{"compound": "orthorhombic F", "space_group": "Fmmm, no. 69", "system": "external pressure of 3 GPa", "method": "SevenNet-l3i5+D3(BJ) (machine-learned potential)", "average volume per atom [Å³ per atom]": 9.7}
{"compound": "hexagonal Ti₃Zn", "space_group": "P6₃/mmc, no. 194", "method": "PET-OMat-S (machine-learned potential)", "average volume per atom [Å³ per atom]": 16.3}
{"compound": "CrCo5", "space_group": "P4/mmm", "method": "MACE-MPA-0 (machine-learned potential)", "average volume per atom [Å³ per atom]": 10.8}
{"compound": "tetragonal LiHg₂BSe₄", "space_group": "I4̄, no. 82", "system": "-3% isotropic strain within the (001) plane", "method": "HSE06 hybrid DFT", "average volume per atom [Å³ per atom]": 22.3}
{"compound": "HfV5W2", "space_group": "I4/mmm", "method": "HISS", "average volume per atom [Å³ per atom]": 14.7}
{"compound": "rhombohedral ScAsO₃", "space_group": "R3m, no. 160", "method": "PET-MAD-S 1.6 (machine-learned potential)", "average volume per atom [Å³ per atom]": 14.5}
{"compound": "YScCu4", "space_group": "C2/m", "method": "DFT (PBEsol)", "average volume per atom [Å³ per atom]": 15.8}
{"compound": "CO2", "space_group": "R-3m", "system": "at 6 GPa", "method": "PBEsol+D3(BJ)", "average volume per atom [Å³ per atom]": 10.4, "experiment": "CO2 (Pa-3) at ambient pressure: volume 14.82 Å³/atom (150 K, diffraction)"}
{"compound": "orthorhombic CdZnSnO₄", "space_group": "Imma, no. 74", "method": "r2SCAN meta-GGA", "average volume per atom [Å³ per atom]": 12.8}
{"compound": "ZnN6", "space_group": "P21/c", "system": "+0.75% uniaxial strain along [010]", "method": "rVV10", "average volume per atom [Å³ per atom]": 13.9}
{"compound": "tetragonal MgAl₂GeN₄", "space_group": "I4̄2m, no. 121", "method": "r2SCAN meta-GGA", "average volume per atom [Å³ per atom]": 11.0}
{"compound": "monoclinic CdHgZn₂Se₄", "space_group": "Cm, no. 8", "system": "+1% uniaxial deformation along [100]", "method": "r2SCAN meta-GGA", "average volume per atom [Å³ per atom]": 25.9}
{"compound": "YScZn4", "space_group": "C2/m", "method": "DFT (PBEsol)", "average volume per atom [Å³ per atom]": 17.6}
{"compound": "trigonal W₂Zr₂S₇Se", "space_group": "P3m1, no. 156", "method": "rVV10", "average volume per atom [Å³ per atom]": 21.0}
{"compound": "cubic MgTiCuZn", "space_group": "F4̄3m, no. 216", "system": "+3% isotropic strain within the (110) plane", "method": "DFT (PBEsol)", "average volume per atom [Å³ per atom]": 15.5}
{"compound": "monoclinic CaTlInBr₄", "space_group": "Cm, no. 8", "method": "DFT (PBEsol)", "average volume per atom [Å³ per atom]": 33.3}
{"compound": "orthorhombic Ru₃Ni", "space_group": "Pmm2, no. 25", "method": "BLYP", "average volume per atom [Å³ per atom]": 13.8}
{"compound": "hexagonal ZnPbSSe", "space_group": "P6̄m2, no. 187", "method": "rVV10", "average volume per atom [Å³ per atom]": 23.2}
{"compound": "tetragonal ordered Zr₀.₅Ti₀.₅Au₄", "space_group": "P4/m, no. 83", "method": "BEEF-vdW", "average volume per atom [Å³ per atom]": 18.4}
{"compound": "monoclinic ordered Mg₀.₅Cd₀.₅Se", "space_group": "Cm, no. 8", "method": "PET-OMat-S (machine-learned potential)", "average volume per atom [Å³ per atom]": 28.4}
{"compound": "monoclinic Bi₃SbO₂S₄", "space_group": "Cm, no. 8", "method": "r2SCAN meta-GGA", "average volume per atom [Å³ per atom]": 22.8}
{"compound": "orthorhombic Rb₃K₃Te₂F₂", "space_group": "Fmmm, no. 69", "method": "r2SCAN+D3(BJ)-ATM", "average volume per atom [Å³ per atom]": 30.8}
{"compound": "La2FeAlO6", "space_group": "I4/m", "system": "+1.5% biaxial strain in the (001) plane", "method": "HSE06 hybrid DFT", "remark": "not the ground state", "average volume per atom [Å³ per atom]": 11.7}
{"compound": "trigonal SrCaNI", "space_group": "P3̄m1, no. 164", "method": "PET-MAD-S 1.6 (machine-learned potential)", "average volume per atom [Å³ per atom]": 24.8}
{"compound": "akimotoite (MgSiO₃)", "space_group": "R3̄, no. 148", "method": "rigid-ion Morse (force field)", "average volume per atom [Å³ per atom]": 9.3, "experiment": "volume 8.75 Å³/atom (diffraction)"}
{"compound": "trigonal VMn₃Ga₂C₂", "space_group": "P3m1, no. 156", "method": "r2SCAN meta-GGA", "average volume per atom [Å³ per atom]": 11.5}
{"compound": "monoclinic Cu₂ZnIn₂Se₅", "space_group": "Cm, no. 8", "method": "MACE-MPA-0+D3(BJ) (machine-learned potential)", "average volume per atom [Å³ per atom]": 24.1}
{"compound": "tetragonal Cu₂AuIn", "space_group": "P4/mmm, no. 123", "method": "r2SCAN meta-GGA", "average volume per atom [Å³ per atom]": 15.3}
{"compound": "MgNaAgSnS4", "space_group": "I-4", "method": "PET-OMat-S (machine-learned potential)", "average volume per atom [Å³ per atom]": 25.5}
{"compound": "trigonal InAl₂NP₂", "space_group": "P3m1, no. 156", "system": "external pressure of 16 GPa", "method": "DFT (PBEsol)", "average volume per atom [Å³ per atom]": 16.3}
{"compound": "thortveitite (Sc₂Si₂O₇)", "system": "external pressure of 6 GPa", "method": "PET-MAD-S 1.6+D3(BJ) (machine-learned potential)", "average volume per atom [Å³ per atom]": 11.0, "experiment": "Sc2Si2O7 (C2/m) at ambient pressure: volume 11.47 Å³/atom (diffraction)"}
{"compound": "tetragonal Cr₂In", "space_group": "I4/mmm, no. 139", "method": "PET-OMat-S (machine-learned potential)", "average volume per atom [Å³ per atom]": 14.8}